First-principles data

1. elpasolite Cs2KScCl6 (Fm-3m): optB88-vdW formation energy -2.4 eV per atom
2. AuAg4 (Immm): optB88-vdW formation energy 0.0 eV per atom
3. monoclinic BaO3Sb (C2/m), keeping the BaBiO3 lattice: DFT (PBEsol) lowest Γ-point phonon frequency excluding acoustic modes (imaginary reported as negative) 33.98 cm-1
4. monoclinic Ga3La4Si5 (Cm), keeping the Sc4Ga3Si5 lattice: DFT (r2SCAN) lowest Γ-point phonon frequency excluding acoustic modes (imaginary reported as negative) -59.27 cm-1
5. cubic SnTi3 (Pm-3m), +1.6% biaxial strain parallel to (001): DFT (r2SCAN) volume 18 Å3/atom
6. hexagonal HfS4W (P-6m2): r2SCAN+D3(BJ) (remark: without LO-TO splitting) maximum zone-center phonon frequency (no LO-TO splitting) 417 cm-1
7. zinc-blende BP, -1.2% biaxial strain parallel to (111): DD-RSH-CAM theoretical lowest direct band-gap energy E_dir 4.218 eV [measured: BP (F-43m): smallest direct gap 4.25 eV (film, photo- and electroreflectance)]
8. trigonal NiPtSi (P3m1), uniaxial strain ε = +1.2% along [1-100]: DFT (r2SCAN) density of states within about 0.2 eV of the Fermi energy 0.372 states/eV per atom, direction-averaged Drude plasma frequency 5.359 eV, (ρλ)_avg over directions 11.59 10⁻¹⁶ Ω m², energy difference ΔE with respect to the unstrained lattice 1.118 meV atom⁻¹, σ (uniaxial, tension positive) 2.243 GPa
9. monoclinic C2HgN2S2 (C2/m): rVV10 lowest Γ-point phonon frequency excluding acoustic modes (imaginary reported as negative) 34.99 cm-1
10. trigonal As2CNTi4 (P-3m1): DFT (LDA) density of states within about 0.2 eV of the Fermi energy 0.539 states/eV per atom
11. rhombohedral BrFILa (R3m): rVV10 lowest Γ-point phonon frequency excluding acoustic modes (imaginary reported as negative) 73.75 cm-1
12. orthorhombic CaGe4Ir4Sr (Cmmm): hybrid DFT (HSE06) polycrystalline longitudinal sound velocity 4.607 km/s, shear sound speed (polycrystalline) 2.729 km/s, elastic-constant Debye temperature TD 341.3 K